formula & symmetry & case & method & result & lab value \\
\hline
Rb$_{2}$LiVS$_{4}$ & Fddd & tin on the vanadium site (Sn$_\text{V}$), 1/4 substitution & GGA-PBEsol & lattice constant a 5.805 Å; cell parameter along the b axis 13.04 Å; c 23.19 Å; average bond length at the dopant site (4 nearest neighbors) 2.392 Å; relative change in volume per atom 1.484 % & - \\
L10 NbIr & - & - & r²SCAN & lattice constant a 2.862 Å; c 3.868 Å; density 14.95 g cm⁻³; mean NN distance 2.799 Å; shortest interatomic distance 2.799 Å & a = 2.848, c = 3.863 Å (diffraction), density 15.2 g/cm³ (L1_0) \\
hexagonal WO$_{3}$ & P6/mmm & - & GGA-PBEsol & lattice constant a 7.389 Å; c 3.800 Å & a = 7.298, c = 3.899 Å (powder, diffraction) \\
4H-Ag & P6$_{3}$/mmc & - & r²SCAN & lattice constant a 2.902 Å; c 9.500 Å & a = 2.886, c = 10 Å (diffraction) \\
ordered BeSnP$_{0.5}$As$_{1.5}$ & C2 & silicon on the phosphorus site (SiP), 1/6 substitution & r²SCAN & lattice constant a 12.47 Å; cell parameter along the b axis 5.565 Å; c 5.574 Å; average bond length at the dopant site (2 nearest neighbors) 2.247 Å; relative change in volume per atom 0.296 % & - \\
Cu$_{3}$AsS$_{4}$ & P$\bar{4}$3m & antimony on the sulfur site (SbS), 1/16 substitution & r²SCAN & lattice constant a 5.305 Å; average bond length at the dopant site (4 nearest neighbors) 2.552 Å; relative change in volume per atom 2.709 % & - \\
Pt$_{4}$Ag & R$\bar{3}$m & - & r²SCAN & lattice constant a 2.772 Å; c 35.10 Å; density 18.94 g cm⁻³; mean NN distance 2.772 Å; shortest interatomic distance 2.772 Å & - \\
RhCo$_{6}$Ni & P4/mmm & - & GGA-PBEsol & lattice constant a 3.515 Å; c 7.022 Å; density 9.862 g cm⁻³; mean NN distance 2.452 Å; average distance from Ni to its 12 nearest neighbors 2.456 Å & - \\